DFT results

At the r²SCAN level, the (021) face of VSnO₄ in Cmmm, orthorhombic shows an E_vac − E_F of 4.80 eV.
According to r²SCAN, In₅La in Immm, orthorhombic has a mean atomic volume of 26.7 Å³ per atom.
At the r2SCAN+rVV10 level, the (041) face of NbTaB in Cmcm, orthorhombic shows an E_vac − E_F of 4.85 eV.
At the r²SCAN level, Cd₇Pt₄Sr₃ in Immm, orthorhombic shows a bulk modulus K of 59 GPa.
According to r²SCAN, zinc blende ZnS in F4̄3m, cubic (remark: without LO-TO splitting) has a highest-frequency Γ mode without LO–TO splitting of 273 1/cm. In the lab, it shows a highest zone-centre phonon of 277.5 cm⁻¹ (16 K, Raman scattering).
At the r²SCAN level, the (210) surface of NbRhSb in Pnma shows an E_vac − E_F of 4.51 eV.
At the r2SCAN with independent particles and HSEsol's gap, at 1000 nm level, GaCuTeS in Cc, monoclinic (gap: own, wavelength: 1000, thickness: 500) shows a refractive index at 1000 nm (for photon energies below the direct gap) of 3.034 and a Δn at 1000 nm (for hν < direct E_g) of 0.013.
At the r²SCAN level, TiP₃O₉ (titanium(III) metaphosphate) in Cc, monoclinic shows a density ρ of 2.87 g cm⁻³, an energy above the lowest-energy combination of other phases of 22 meV/atom and a cohesive energy of 5.61 eV/atom.
According to r²SCAN, the (211) face of ZnV₃ in Pm3̄n, cubic has an E_vac − E_F of 3.99 eV.
According to Boltzmann equation in the hybrid HSE06, Y3GaTe2 in C2/m (temperature: 300) has an average frequency-normalised phonon broadening at 300 K at the HSE06 level of 0.7 % and a ratio of coherences' conductivity κ_C to total lattice thermal conductivity at 300 K (Boltzmann equation, HSE06) of 4.35 %.
At the r²SCAN level, Cr₄GeS₈ in F4̄3m, cubic shows a density ρ of 3.71 g cm⁻³, an energy above the lowest-energy combination of other phases of 19 meV/atom and a cohesive energy of 4.07 eV/atom.
According to HSE06 with spin-orbit coupling where it matters, over all directions, SnZnTl₂S₄ in I4̄2m, tetragonal has a m_e* of 0.36 m₀.
At the r2SCAN+rVV10 level, ZnHgSe₂ in I4̄2d, tetragonal shows a bulk modulus K of 60 GPa.
At the r²SCAN level, Pb3ZnTa2O9 in Cm shows a total magnetic moment per atom of 0.00 μB per atom.
According to r²SCAN, the (110) surface of Fe5Ga3 in Cmmm has a surface energy γ of 1.62 J/m².
At the r2SCAN+rVV10 level, SrSeHI in P6₃mc, hexagonal shows a mean atomic volume of 31.3 Å³ per atom.
At the G0W0@r2SCAN, before the exciton level, P₂Te₂O₉ in Cc, monoclinic shows a calculated E_g (G0W0, no excitonic correction) of 6.11 eV.
At the r²SCAN level, AuNiGe₂ in P3̄m1, trigonal shows an average interband ε_2 from 800 to 2500 nm of 39.6, a mean absorption cross section per unit volume of a small sphere in water at wavelengths from 700 to 1350 nm of 3.49 μm² per μm³ and a mean absorption cross section per unit volume of a small sphere in water at wavelengths from 400 to 700 nm of 15.7 μm² per μm³.
At the r2SCAN+rVV10 level, C40 VSi2 in P6422 shows a ΔE_f of -0.49 eV/atom. Measurements on it find a formation enthalpy of -125.6 kJ/mol (hexagonal).
At the DD-r2SCANH with spin-orbit coupling level, ZnCd₂MgTe₄ in I4̄, tetragonal shows a calculated band gap E_g of 2.23 eV.
According to r2SCAN+U, Mn₅OF₁₁ in P1, triclinic has a ΔE_f of -2.71 eV/atom.
According to r²SCAN, Sr₂Ge₃ in Cmcm, orthorhombic has a ΔE_f of -0.57 eV/atom.
At the r2SCAN+U+rVV10 level, Na₂SO₃ (sodium sulphite) in P3̄, trigonal shows a total magnetic moment per atom of 0.00 μB per atom.
According to r²SCAN, SnPtSr in Pnma, orthorhombic has an rms group velocity of electrons at the Fermi energy of 5.38 10⁵ m/s, an ω_p,a of 2.84 eV, a plasma frequency ω_p along b of 3.85 eV and an intraband plasma frequency for c-axis polarisation of 3.47 eV.